{"compound": "HfTiVN3", "space_group": "P3m1, trigonal", "method": "PET-MAD-S 1.6 (machine-learned potential)", "mean atomic volume [Å3/atom]": 10}
{"compound": "MgZn4O5", "space_group": "P3m1", "system": "P3m1 order with 10% unlike pairs", "method": "rigid-ion Morse (force field)", "mean atomic volume [Å3/atom]": 12}
{"compound": "TiPtSe2Te2", "space_group": "P-3m1", "method": "rev-vdW-DF2", "mean atomic volume [Å3/atom]": 24}
{"compound": "ZrHf2NbN4", "space_group": "Cmmm, orthorhombic", "method": "PET-MAD-S 1.6 (machine-learned potential)", "mean atomic volume [Å3/atom]": 12}
{"compound": "α-tin", "experiment": "volume = 34.19 Å³/atom (diffraction)", "method": "AM05", "mean atomic volume [Å3/atom]": 35}
{"compound": "wurtzite SiGe", "space_group": "P63mc, hexagonal", "method": "GFN1-xTB (tight binding)", "mean atomic volume [Å3/atom]": 23}
{"compound": "PbGe5Si10", "space_group": "P1, triclinic", "method": "PET-MAD-S 1.6 (machine-learned potential)", "mean atomic volume [Å3/atom]": 22}
{"compound": "Y4AgHg2In", "space_group": "R-3m", "method": "r²SCAN", "mean atomic volume [Å3/atom]": 25}
{"compound": "TaNb2W3", "space_group": "P2/m, monoclinic", "method": "PET-OMat-S (machine-learned potential)", "mean atomic volume [Å3/atom]": 17}
{"compound": "Ga4Se3S", "space_group": "R3m, rhombohedral", "method": "PBE+D3(BJ)", "mean atomic volume [Å3/atom]": 24}
{"compound": "TaNbN2", "space_group": "P-6, hexagonal", "system": "+3% biaxial strain in the (0001) plane", "method": "PBEsol", "mean atomic volume [Å3/atom]": 12}
{"compound": "Ba2BiTaO6", "space_group": "P4/mmm, tetragonal", "method": "PBEsol", "mean atomic volume [Å3/atom]": 16}
{"compound": "anti-Ruddlesden-Popper Ca4Sb2O", "experiment": "volume = 25.53 Å³/atom (diffraction)", "method": "PBEsol", "mean atomic volume [Å3/atom]": 25}
{"compound": "SnO", "space_group": "Pmn21", "system": "+0.5% uniaxial strain along [001]", "experiment": "unstrained SnO (P4/nmm): volume = 17.46 Å³/atom (diffraction)", "method": "PBEsol+D3(BJ)", "remark": "doubtful: it relaxed to a cell whose proportions differ from the given one's by over 8%", "mean atomic volume [Å3/atom]": 16}
{"compound": "Pb2SeTe", "space_group": "P2/m, monoclinic", "system": "P4/mmm order", "method": "GFN1-xTB (tight binding)", "mean atomic volume [Å3/atom]": 28}
{"compound": "PbGeSi2O8", "space_group": "C2, monoclinic", "method": "MACE-MPA-0+D3(BJ) (machine-learned potential)", "mean atomic volume [Å3/atom]": 15}
{"compound": "ZrWS4", "space_group": "P-6m2, hexagonal", "method": "PBE+D3(BJ)", "mean atomic volume [Å3/atom]": 19}
{"compound": "cubic perovskite strontium titanate", "system": "-0.5% uniaxial strain along [001]", "experiment": "unstrained SrTiO3 (Pm-3m): volume = 11.85 Å³/atom (diffraction)", "method": "PET-OMat-S (machine-learned potential)", "mean atomic volume [Å3/atom]": 12}
{"compound": "WSSe", "space_group": "R3m, rhombohedral", "method": "optB88-vdW", "mean atomic volume [Å3/atom]": 20}
{"compound": "MoCrS2Se2", "space_group": "P3m1", "system": "-2.4% biaxial strain in the (0001) plane", "method": "rev-vdW-DF2", "mean atomic volume [Å3/atom]": 18}
{"compound": "HfTi3O8", "space_group": "Pm, monoclinic", "system": "+1% biaxial strain in the (001) plane", "method": "PBEsol", "mean atomic volume [Å3/atom]": 18}
{"compound": "Y3BiO4Se2", "space_group": "Amm2", "system": "+1% biaxial strain in the (010) plane", "method": "r2SCAN+rVV10", "mean atomic volume [Å3/atom]": 18}
{"compound": "TaO4", "space_group": "P4/mcc, tetragonal", "method": "MACE-MPA-0 (machine-learned potential)", "mean atomic volume [Å3/atom]": 11}
{"compound": "Zn3InScO6", "space_group": "R3m, rhombohedral", "method": "MACE-MPA-0 (machine-learned potential)", "mean atomic volume [Å3/atom]": 13}
{"compound": "RuNiPtAl2", "space_group": "I4mm, tetragonal", "method": "MACE-MPA-0 (machine-learned potential)", "mean atomic volume [Å3/atom]": 14}
{"compound": "Mo3Al8", "space_group": "C2/m, monoclinic", "system": "-2% uniaxial strain along [010]", "method": "r²SCAN", "mean atomic volume [Å3/atom]": 15}
{"compound": "CdZn3Te4", "space_group": "P-43m, cubic", "method": "LDA", "mean atomic volume [Å3/atom]": 28}
{"compound": "Al2B4N3As3", "space_group": "Amm2, orthorhombic", "method": "r2SCAN+rVV10", "mean atomic volume [Å3/atom]": 15}
{"compound": "LuMn4Si2", "space_group": "P42/mnm, tetragonal", "method": "PBE", "mean atomic volume [Å3/atom]": 13}
{"compound": "ScCuCr2S4", "space_group": "P4/mmm, tetragonal", "system": "at 5 GPa", "method": "PBE", "mean atomic volume [Å3/atom]": 16}
{"compound": "silica (SiO2)", "space_group": "Pna21, orthorhombic", "experiment": "SiO2 (P3221): volume = 12.57 Å³/atom (diffraction)", "method": "LDA", "mean atomic volume [Å3/atom]": 14}
{"compound": "Pt5NiGe3Si", "space_group": "Amm2, orthorhombic", "method": "r²SCAN", "mean atomic volume [Å3/atom]": 15}